DFT results

With DFT (PBEsol), we obtain for YScGaN<sub>3</sub> (yttrium scandium gallium nitride) (Imm2) a calculated smallest direct gap of 1.550 eV. Calculations on carbon disulphide (CS<sub>2</sub>) (Pnma) with rVV10 yield a calculated smallest direct gap of 2.792 eV. With DFT (PBEsol), we obtain for CaPbTeO<sub>6</sub> (P312) (in the unit cell of SrPbTeO<sub>6</sub>) a calculated energy gap of 1.59 eV. Calculations on C<sub>6</sub>H<sub>4</sub>BrNO (P2<sub>1</sub>/c) with SCAN0 yield a calculated energy gap of 5.14 eV. Calculations on Cu<sub>2</sub>In<sub>3</sub>Au<sub>2</sub> intermetallic (C2/m) with DFT (PBEsol) yield a N(E) within ~0.2 eV of E<sub>F</sub> of 0.332 states/eV per atom. With PET-OMat-S (machine-learned potential), we obtain for Ba<sub>5</sub>Ga<sub>5</sub>Sn intermetallic (P-6m2) (-1.2% equibiaxial strain in (0001)) a strain energy of 1.554 meV atom⁻¹ and an average in-plane stress (σ<sub>xx</sub> + σ<sub>yy</sub>)/2 (tensile > 0) of -0.674 GPa. With DFT (PBEsol), we obtain for La<sub>2</sub>PtPd intermetallic (Pmc2<sub>1</sub>) a formation energy per atom of -0.95 eV per atom. Calculations on PtAg3Cu4 (Pmm2) (+0.5% biaxial strain in the (100) plane) with MACE-MPA-0 (machine-learned potential) yield a strain energy of 0.241 meV atom⁻¹ and an average in-plane stress (σ<sub>xx</sub> + σ<sub>yy</sub>)/2 (tensile > 0) of 0.509 GPa. With r2SCAN+D3(BJ)-ATM, we obtain for SrCaV2O7 (C2) an average volume per atom of 15.3 A^3/atom. Calculations on niobium tetratelluride (NbTe<sub>4</sub>) (P4/mcc) (+1.5% equibiaxial strain in (100)) with MACE-MPA-0 (machine-learned potential) yield a strain energy of 3.457 meV atom⁻¹ and an average in-plane stress (σ<sub>xx</sub> + σ<sub>yy</sub>)/2 (tensile > 0) of 1.221 GPa. Calculations on Ti2TaMo (P4/mmm) with DFT (r2SCAN) yield an average volume per atom of 16.7 A^3/atom. Calculations on FeCo5Zn2 (I4/mmm) with DFT (r2SCAN) yield an average volume per atom of 11.5 A^3/atom. With DFT (PBEsol), we obtain for Hf<sub>5</sub>Sc<sub>2</sub>N<sub>3</sub> (hafnium scandium nitride) (R-3m) a calculated energy gap of 0.00 eV. With DFT (r2SCAN), we obtain for KLaSn2O6 (P4/mmm) (-1.2% uniaxial strain along [100]) an average volume per atom of 13.3 A^3/atom. With rVV10, we obtain for Mn<sub>2</sub>CoGe (manganese cobalt germanide) (P4/mmm) (remark: without LO-TO splitting) a top zone-centre optical mode of 305 cm⁻¹. Calculations on NaCdF<sub>3</sub> (sodium cadmium fluoride) (R3c) with BLYP+U yield an average volume per atom of 15.4 A^3/atom. Calculations on Nb<sub>4</sub>Fe<sub>4</sub>Ru<sub>4</sub>Al<sub>3</sub>Ga (P-43m) with PBEsol+DMFT yield a maximum long-time d-shell magnetic moment in the paramagnetic phase of 0.054 μ_B and a max. d-shell μ<sub>inst</sub> of 1.698 μ_B. Calculations on Fe<sub>4</sub>CoPt<sub>3</sub> intermetallic (P4/mmm) with AM05 (remark: doubtful: it includes the strain energy of another functional's geometry) yield a formation energy per atom of -0.14 eV per atom. With hybrid DFT (HSE06), we obtain for MgLa<sub>2</sub>Zn<sub>3</sub>Al<sub>4</sub> intermetallic (P-4m2) an average volume per atom of 21.0 A^3/atom. Calculations on BeHg3S4 (P-43m) (at 0.5 GPa) with DSH yield an E<sub>onset</sub> (α = 10 μm⁻¹) of 2.749 eV, a R at 589 nm of 24.25 %, a real part of the complex refractive index at 589 nm of 2.913, an extinction coefficient at 589 nm of 0.263, a real part of the complex refractive index at 193 nm of 2.722 and an extinction coefficient at 193 nm of 1.143. Calculations on Zn3V2O8 (R-3m) with DFT-LDA yield a calculated energy gap of 2.78 eV. Experiment gives Zn3V2O8 (Cmce) a band gap of 2.96 eV (powder, UV-vis absorption edge with integrating sphere). Calculations on thortveitite-type magnesium pyroarsenate with r2SCAN+rVV10 yield a direction-averaged hole mass m<sub>h</sub> (harmonic mean) of 1.354 m_0 and a median optical excitation energy of 11.22 eV. Calculations on Nb<sub>2</sub>MoAu<sub>2</sub> intermetallic (I4/mmm) with optB88-vdW (remark: doubtful: it includes the strain energy of another functional's geometry) yield a formation energy per atom of -0.18 eV per atom. Calculations on Hf<sub>3</sub>Si<sub>4</sub>C<sub>2</sub>Ge<sub>5</sub> (R3m) with rSCAN (remark: doubtful: it includes the strain energy of another functional's geometry) yield a formation energy per atom of 0.20 eV per atom. Calculations on Sc6Zn7 (R-3m) with DFT (r2SCAN) yield a N(E) within ~0.4 eV of E<sub>F</sub> of 0.958 states/eV per atom, a G<sub>VRH</sub> of 35.59 GPa, a polycrystalline Young's modulus (Hill) of 92.76 GPa, an elastic constant C<sub>11</sub> of 125.7 GPa, an elastic constant C<sub>12</sub> of 52.10 GPa and an elastic constant C<sub>13</sub> of 57.80 GPa. With DFT (PBEsol), we obtain for ZnTiCl<sub>6</sub> (zinc titanium chloride) (Fm-3m) (remark: doubtful) an electron effective mass of 1.94 m_0. Calculations on Cd<sub>6</sub>S<sub>5</sub>Te (R3) (+0.5% [1-100] uniaxial strain) with EV93 yield an electron effective mass of 0.17 m_0. Calculations on Rb<sub>2</sub>Ag<sub>2</sub>HfSe<sub>4</sub> (rubidium silver hafnium selenide) (C222) with DFT (PBEsol) yield an average volume per atom of 28.9 A^3/atom. With PET-OMAD-S (machine-learned potential), we obtain for Si5S6 (C2/m) an average volume per atom of 16.8 A^3/atom. With RPA@r2SCAN, we obtain for TaCo intermetallic (P4/mmm) a formation energy per atom of -0.05 eV per atom. With DFT (r2SCAN), we obtain for Ta<sub>4</sub>Al<sub>2</sub>CN (P-3m1) a unit cell dimension a of 3.019 Å, a unit cell dimension c of 14.21 Å, a crystallographic density D<sub>x</sub> of 11.90 g/cc and a mean nearest-neighbor separation of 2.344 Å. Calculations on ordered In<sub>0.625</sub>Ga<sub>0.375</sub>As (Pmm2) (Pmm2 ordered phase, 54% dissimilar pairs) with SCAN+rVV10 (remark: doubtful: it includes the strain energy of another functional's geometry) yield a formation energy per atom of -0.30 eV per atom.